First-principles data

formula; space group; functional; calculated band gap [eV]; experiment
rhombohedral Sc4AsP3; R-3m; r2SCAN; 0.0; -
monoclinic Ca2Al2Se5 (calcium aluminum selenide); P21; HSE06; 3.4; -
trigonal tungsten sulfoselenide; P-3m1; HSE06; 1.3; WSeS (P3m1): optical gap = 1.89 eV (film, 1 layer, 4 K, reflectance contrast and photoluminescence)
RbAlH2; Pnma; r2SCAN; 1.3; -
trigonal La2Cm4O9; P31m; HSE06; 4.7; -
cubic Li-Ba compound LiBa3; Pm-3m; r2SCAN; 0.0; -
rhombohedral Li-Mn-Ni-In compound Li2MnNi4In3; R3m; r2SCAN; 0.0; -
yellow-phase rubidium lead iodide; -; HSE06; 3.1; -
rhombohedral Ba2NBr; R-3m; HSE06; 1.9; -
Cs2MgGe4; Fddd; HSE06; 1.5; -
Cs2Zn3Nb2S9; P1; evGW0; 3.8; -
monoclinic SbB3O6; C2; HSE06; 5.3; -
tetragonal Fr2CdSnTe4 (francium cadmium tin telluride); I-42m; HSE06; 1.6; -
tetragonal LuIr4B4 (lutetium iridium boride); P42/n; r2SCAN; 0.0; -
monoclinic LuRuO4 (lutetium ruthenium oxide); C2/c; r2SCAN; 1.0; -
tetragonal BaNiSiP2; I-4m2; HSE06 with spin-orbit coupling; 0.0; -